First-principles data

spinel mercury indium sulfide was studied in HSE06+D3, where its lattice constant a equals 10.787 Å. As measured, it has a = 10.812 Å (spinel).
Rb<sub>5</sub>Li<sub>6</sub>B<sub>11</sub>O<sub>22</sub> (C2) was studied in DFT (PBEsol), where its lattice constant a equals 11.663 Å, its lattice constant b equals 7.138 Å, its lattice constant c equals 13.759 Å and its cell angle β equals 107.43 degrees.
zirconium trichloride (P6<sub>3</sub>/mcm) was studied in vdW-DF-cx, where its lattice constant a equals 6.451 Å and its lattice constant c equals 6.007 Å. Measurements on ZrCl3 (P63/mcm) find a = 6.36 Å (β-TiCl3 type, X-ray diffraction).
RbPb<sub>2</sub>Br<sub>5</sub> (I4/mcm) was studied in BLYP, where its lattice constant a equals 8.867 Å and its lattice constant c equals 16.006 Å. As measured, it has a = 8.445, c = 14.593 Å (tetragonal (NH4)Pb2Br5 type, 300 K, synchrotron X-ray powder diffraction).
Within r²SCAN+D3, osmium tetroxide (C2/c) is found to have a lattice constant a of 9.250 Å, a lattice constant b of 4.384 Å, a lattice constant c of 8.419 Å and a cell angle β of 116.58 degrees.
Within r2SCAN meta-GGA, Na<sub>2</sub>ZnSn<sub>2</sub>S<sub>6</sub> (Fdd2) is found to have a lattice constant a of 13.073 Å, a lattice constant b of 23.717 Å and a lattice constant c of 7.335 Å. In the lab, Na2ZnSn2S6 (Fdd2) shows a = 12.951, b = 23.58, c = 7.285 Å (293 K, diffraction, on the paper's own axes).
NaAlGe (P4/nmm) was studied in HSE06 hybrid DFT, where its lattice constant a equals 4.163 Å and its lattice constant c equals 7.371 Å. Experimentally, it has a = 4.163, c = 7.415 Å (anti-PbFCl type, tetragonal, XRD).
D019 yttrium trialuminide (P6<sub>3</sub>/mmc) was studied in vdW-DF2, where its lattice constant a equals 6.438 Å and its lattice constant c equals 4.591 Å. Experiment gives it a = 6.299, c = 4.584 Å (hexagonal, low-temperature).